Simulation summary

compound; symmetry; case; theory; result; experimental value
HfMoTe₄; Pm; on the lattice of WMoTe4; rVV10; "nearest-neighbor distance averaged over all atoms 2.819 Å; mean bond length between the Hf site and its 8 nearest neighbours 3.044 Å"; -
MgI₂; R3̄m; -1.6% biaxial strain in the (0001) plane; PBE+D4; mean atomic volume 33.0 Å³ per atom; unstrained MgI2 (P-3m1): volume = 34.18 Å³/atom (150 K, diffraction)